Formula	Symmetry	System	measured	Functional	Remark	Result
CSi₅Sn₆	P3m1	-	-	GGA-PBEsol	-	average DOS within approximately ±0.4 eV of the Fermi level 0.263 states/eV per atom
Ir₂O₈RuTa	Cmm2	-	-	GGA-PBE	-	magnetization M 0.06 μB per atom
WMo2Si6	C222	-0.8% uniaxial strain along [001]	-	PET-OMAD-S+D3(BJ) (machine-learned potential)	-	atomic volume 12.8 Å^3/atom
Se₄SnTi	Imma	-	-	GGA-PBEsol	-	longest Sn bond length in the first coordination shell 2.752 angstrom
Mg2CdHg2Te5	I-4m2	-	-	LDA	-	density ρ 6.027 g/cm^3; nearest-neighbor distance averaged over all atoms 2.774 angstrom; unit-cell edge length a 4.562 angstrom; unit-cell parameter c 31.78 angstrom; mean bond length between the Te site and its 4 nearest neighbours 2.780 angstrom
Cu₂IN	C2	-	-	GGA-PBEsol	-	atomic volume 19.3 Å^3/atom
B₄W	Immm	-	B4W (hexagonal hP10, P63/mmc): bulk modulus 262.5 GPa (single crystal, 295 K, single-crystal X-ray diffraction under pressure to 54 GPa)	PET-OMat-S (machine-learned potential)	-	bulk modulus B_0 267 GPa
GeHfO₄	P-42₁m	-	-	GGA-PBEsol	-	E_f -2.63 eV atom⁻¹
MgCoPCl	I-4m2	-	-	GGA-PBE	not the ground state; doubtful	average DOS within approximately ±0.2 eV of the Fermi level 0.452 states/eV per atom; spin polarization near the Fermi level -11.15 %
Al₂CuRh	P4/mmm	(001) biaxial strain, ε = +2%	-	PET-OMAD-S (machine-learned potential)	-	atomic volume 13.1 Å^3/atom
rocksalt CV	Fm-3m	(001) biaxial strain, ε = +1.6%	-	RPBE	-	average DOS within approximately ±0.2 eV of the Fermi level 0.610 states/eV per atom; average Fermi velocity 4.385 10⁵ m/s; energy relative to the unstrained structure 9.268 meV/atom; direction-averaged in-plane stress σ_ip (positive for tension) 9.853 GPa
MgS₂Se₂Zn₃	P3m1	-	-	GGA-PBEsol	-	computed direct gap E_g,dir 1.478 eV
B₄InSb₅	R3m	-	-	rev-vdW-DF2	-	E_f 0.40 eV atom⁻¹
AsTa	I4₁md	(001) biaxial strain, ε = -0.5%	-	GGA-PBE	-	lowest optical phonon frequency at Γ (imaginary shown as negative) 119.9 cm⁻¹
O₅SbTa	I4mm	-	-	optB88-vdW	-	lowest optical phonon frequency at Γ (imaginary shown as negative) -163.5 cm⁻¹
Fe2P-type Pd₂Si	-	-	band gap 0 eV (a metal, no gap)	WC	-	computed electronic band gap 0.00 eV
BrCdSbSn	Pmmn	ε_[010] = +0.75%, uniaxial	-	SevenNet-l3i5 (machine-learned potential)	-	atomic volume 29.9 Å^3/atom
cubic BaO₃Zr	-	-	smallest direct gap 5.3 eV (cubic perovskite, Gamma-Gamma)	LAK	-	computed direct gap E_g,dir 4.126 eV
Cu₄S₂SeTe	R3m	-	-	PET-OMAD-S (machine-learned potential)	-	bulk modulus B_0 80 GPa
Al₂LaLuO₆	P4/mmm	at 5 GPa	-	HSE06@PBE	-	computed electronic band gap 4.97 eV
SiSn	R3m	-2.25% strain along [11-20], no Poisson relaxation	-	GGA-PBE	-	nearest-neighbor distance averaged over all atoms 2.540 angstrom; shortest Sn–neighbor distance in the first coordination shell 2.592 angstrom; longest Sn bond length in the first coordination shell 2.863 angstrom
GeSi3O8	P2/m	+2% biaxial strain in the (001) plane, other dimensions held	-	GW (G₀W₀@PBE)	-	computed electronic band gap 5.36 eV
Cd2Mg3S3Se2	R3m	-	-	GGA-PBEsol	-	effective mass of electrons 0.18 m0
AgCd₂In	F-43m	-	-	PET-OMat-S (machine-learned potential)	-	E_f 0.05 eV atom⁻¹
MoW	Cmmm	-	-	GGA-PBE	-	E_f 0.00 eV atom⁻¹
Ni₃PtSi₄	Pm	-	-	GGA-PBE	-	unit-cell edge length a 5.257 angstrom; unit-cell parameter b 3.444 angstrom; unit-cell parameter c 5.756 angstrom; density ρ 7.705 g/cm^3; nearest-neighbor distance averaged over all atoms 2.321 angstrom; angle β between the conventional lattice vectors a and c 90.23 °
face-centered cubic Au	-	-	shear modulus 28 GPa (fcc, polycrystal), Young's modulus 74.5 GPa (polycrystal, cast), C11 192.3 GPa (fcc, 298 K), C12 157 GPa (fcc)	LDA	-	average DOS within approximately ±0.2 eV of the Fermi level 0.281 states/eV per atom; average Fermi velocity 13.45 10⁵ m/s; G_H 25.06 GPa; Young's modulus (Voigt–Reuss–Hill average) 72.08 GPa; C11 211.7 GPa; C12 184.0 GPa
LuNbO₂	R-3m	-	-	MACE-MPA-0 (machine-learned potential)	-	E_f -2.31 eV atom⁻¹
Ba₄O₁₄SrV₅	P-3m1	-	-	PBE+U	-	highest spin moment of any atom 2.430 Bohr magnetons
O₃PbTi	P4mm	(001) biaxial strain, ε = +2.4%	-	GW (G₀W₀@PBE)	-	computed direct gap E_g,dir 3.053 eV
Ga₄S₂SeTe	Fmm2	-	-	GGA-PBE	doubtful: it includes the strain energy of another functional's geometry	E_f -0.38 eV atom⁻¹
rocksalt TeYb	-	-	zone-centre TO phonon 98 cm⁻¹ (IR)	MACE-MPA-0 (machine-learned potential)	without LO-TO splitting	maximum zone-center phonon frequency (no LO-TO splitting) 98 cm⁻¹